First-principles data

We ran DFT (PBEsol) on Bi-V and found that its mass density is 11.50 g/cc, its mean NN distance is 3.397 Å, its unit-cell parameter a is 3.923 Å and its minimum distance from Bi to any other atom is 3.397 Å. In the lab, Bi (R-3m) shows a density of 9.747 g/cm³ (at STP).

We ran DFT (PBE) on monoclinic ordered Hg0.5Zn0.5S0.75Se0.25 [#6] and found that its G_H is 19.14 GPa and its aggregate Young's modulus Y (VRH) is 51.33 GPa.

We ran DFT (PBE) on CsAu3PCl [P3m1] and found that its cell volume per atom is 33 Å3/atom.

When cubic TaNaO3 (under 4 GPa) is calculated with DFT (LDA), the unit-cell parameter a is 3.902 Å, the mass density is 7.042 g/cc, the mean NN distance is 2.113 Å, the distance from tantalum to the closest atom in its first coordination shell is 1.951 Å, the distance from Ta to its farthest first-shell neighbor is 1.951 Å and the relative change in volume ΔV/V_0 is -1.730 %. As measured, TaNaO3 (perovskite type, Pnma) at ambient pressure has a density of 7.119 g/cm³ (X-ray cell volume). As measured, TaNaO3 (perovskite, Pm-3m) at ambient pressure has a = 3.881 Å.

We ran MACE-MPA-0 (machine-learned potential) on rhombohedral Pb2Rh3Te2 [#166] and found that its cell volume per atom is 22 Å3/atom.

We ran MACE-MPA-0 (machine-learned potential) on rhombohedral ordered AgCl0.5I0.5 [#166] and found that its bulk modulus is 35 GPa.

We ran DFT (PBE) on NbMo [Cmmm] (at 16 GPa) (remark: without LO-TO splitting) and found that its highest Γ-point phonon frequency is 277 1/cm.

We ran r²SCAN+D3(BJ) on cubic PbSiO3 [#221] (applied [001]–[110] shear of +6.75%) and found that its calculated minimum direct energy gap is 3.659 eV.

We ran PET-OMAD-S (machine-learned potential) on monoclinic ordered In0.4Ga0.2Al0.4Sb [#8] and found that its cell volume per atom is 31 Å3/atom.

We ran DFT (LDA) on tetragonal HgCu2I4 and found that its cell volume per atom is 30 Å3/atom. As measured, it has a volume of 32.45 Å³/atom (diffraction).

We ran PW91 on ScAgO2 [P63/mmc] and found that its calculated minimum direct energy gap is 2.605 eV.

We ran DFT (PBE) on monoclinic ordered Sn0.5Si0.125Ge0.375 [#6] and found that its enthalpy of formation is 0.1 eV atom⁻¹.

When rhombohedral C2Si3 [#160] is calculated with DFT (PBE), the density of states within about 0.2 eV of the Fermi energy is 0.142 states/eV per atom.

We ran DFT (r2SCAN) on Pb2TiVO6 [Pmm2] and found that its density of states at the Fermi energy is 0.300 states/eV per atom.

We ran PET-MAD-S 1.6 (machine-learned potential) on tetragonal ReTlS4 [#141] and found that its enthalpy of formation is -0.3 eV atom⁻¹.

We ran DFT (PBEsol) on a 2D form of MoW2Te2SSe3 (under an in-plane biaxial strain of +0.75%) and found that its electron band mass is 0.43 m₀.

We ran DFT (LDA) on MgSnGe2O4 [I4mm] and found that its cell volume per atom is 15 Å3/atom.

We ran hybrid DFT (HSE06) on Hg4Zn4S7Se [P3m1] (-4.5% uniaxial strain along [0001], other dimensions held) and found that its calculated minimum direct energy gap is 1.244 eV.

When GeTiO3 [Pm-3m] is calculated with DFT (PBE) (remark: doubtful), the electron band mass is 0.28 m₀.

When trigonal Al2GaN3 [#156] (applied [11-20]–[1-100] shear of +3%) is calculated with HSE06@PBE, the calculated VBM–CBM gap is 4.2 eV. When Al2GaN3 (alloy, P63mc) is measured, the band gap is 4.87 eV (film, optical transmittance and reflectance).

When a sheet of WTe2 (-1.5% biaxial strain in its plane) is calculated with DFT (LDA), the E_vac − E_VBM is 4.7 eV.

We ran DFT (LDA) on trigonal ordered WSe1.5Te0.5 [#156] (+1% (0001) biaxial strain) and found that its calculated VBM–CBM gap is 0.7 eV.

When Pt3Ni3As2 [P-4m2] is calculated with DFT (PBEsol), the density of states within about 0.2 eV of the Fermi energy is 1.026 states/eV per atom.

We ran WC on CoCu2 [P-3m1] and found that its cell volume per atom is 11 Å3/atom.

When 3C-SiC [F-43m] is calculated with vdW-DF-C09 (remark: doubtful: it includes the strain energy of another functional's geometry), the enthalpy of formation is -0.3 eV atom⁻¹. Measurements on it find a formation enthalpy of -62.7 kJ/mol (3C, 298 K).

When orthorhombic SnPbAu4P4 [#38] (-2.25% (001) biaxial strain) is calculated with MACE-MPA-0 (machine-learned potential), the strain energy is 10.03 meV/atom and the average of the two in-plane principal stresses (tension taken as positive) is -3.470 GPa.

We ran PBE+U on orthorhombic Fe3MnSb8O16 [#21] and found that its unit-cell parameter a is 12.46 Å, its lattice parameter b is 12.46 Å and its c-axis length is 6.070 Å.

When monoclinic ordered HfSnS3.5Se0.5 [#8] ([001] axis strained uniaxially by +2%) is calculated with DFT (PBEsol), the strain energy is 1.595 meV/atom and the uniaxial tensile stress (negative in compression) is 1.158 GPa.

We ran PBE+D3(BJ) on SnSSe [Imm2] and found that its cell volume per atom is 23 Å3/atom.

When a 2D form of ordered Sn0.5Ge0.5Bi2Te4 (uniaxially strained by +2% along a shortest lattice vector) is calculated with WC, the CBM depth below vacuum is 4.5 eV.

We ran WC on monoclinic Co4RuSi10 [#12] and found that its cell volume per atom is 13 Å3/atom.

When cubic NbGe3 [#223] is calculated with PET-OMat-S (machine-learned potential), the v_L (polycrystal) is 4.690 km/s, the transverse elastic wave velocity in the polycrystal is 2.272 km/s and the Θ_D (elastic) is 294.3 K.